With HSE, we obtain for B2PAs [#115] (at 16 GPa) a calculated band gap of 1.71 eV.
With r2SCAN0, we obtain for K3GeSe3 [C2/m] (-2.4% biaxial strain in the (010) plane) a calculated band gap of 3.76 eV.
With LAK, we obtain for NbMo2Pt [#123] a calculated band gap of 0.00 eV.
Calculations on RhBr3 [#12] (at 4 GPa) with HSE06+D3 yield a calculated band gap of 2.45 eV.
Calculations on Cs3Li3As2 [#166] with evGW@r2SCAN yield a calculated band gap of 2.35 eV.
As measured, BN (3-layer polytype, R3m) at ambient pressure has an optical gap of 5.95 eV (8 K, micro-photoluminescence). Calculations on r-BN (at 4.5 GPa) with rev-vdW-DF2 yield a calculated band gap of 3.84 eV.
With LDA, we obtain for Pt2SSeTe2 [#8] a calculated band gap of 0.00 eV.
Calculations on Lu4N2TeSSe [#8] with GGA-PBEsol yield a calculated band gap of 0.90 eV.
Calculations on Rb2TiF4Cl2 [#12] with HSE yield a calculated band gap of 4.98 eV.
Calculations on LaYMo2N6 [#38] (-0.75% biaxial strain in the (010) plane) with HISS yield a calculated band gap of 1.96 eV.
With r2SCAN+rVV10, we obtain for PbZrO3 [#11] (at 4 GPa) a calculated band gap of 3.24 eV.
Calculations on In2NP [#156] with r2SCAN+SOC yield a calculated band gap of 0.00 eV.
With vdW-DF2, we obtain for TaPt8 [#139] (+1.6% uniaxial strain along [100], other dimensions held) a calculated band gap of 0.00 eV.
With evGW@r2SCAN, we obtain for SrCa2PbTeSe3 [#6] a calculated band gap of 3.33 eV.
Calculations on Ti2W2CN [#119] with LDA yield a calculated band gap of 0.00 eV.
Calculations on MgHg3S3Te [#31] with r2SCAN+D4 yield a calculated band gap of 0.69 eV.
With AM05, we obtain for GaScInN3 [#10] a calculated band gap of 0.00 eV.
With AM05, we obtain for K3RbGe2As4 [#8] (+2% uniaxial strain along [100], other dimensions held) a calculated band gap of 0.87 eV.
Calculations on In2GaP3 [#156] with HSE yield a calculated band gap of 1.39 eV.
With HSE, we obtain for Pb6CdTe7 [#139] a calculated band gap of 0.89 eV.
As measured, BaTiO3 (perovskite) has a band gap of 3.2 eV (approximate, undoped). With HISS, we obtain for BaTiO3 [#38] a calculated band gap of 4.45 eV.
Calculations on La2Pt2Al [#71] (on the lattice of La2Ni2Al) with MS-B86bl yield a calculated band gap of 0.00 eV.
Calculations on RuRhAu2 [#22] with PBEsol+SOC yield a calculated band gap of 0.00 eV.
Calculations on Co3NiMn4 [Im-3m] with r2SCAN+rVV10 yield a calculated band gap of 0.00 eV.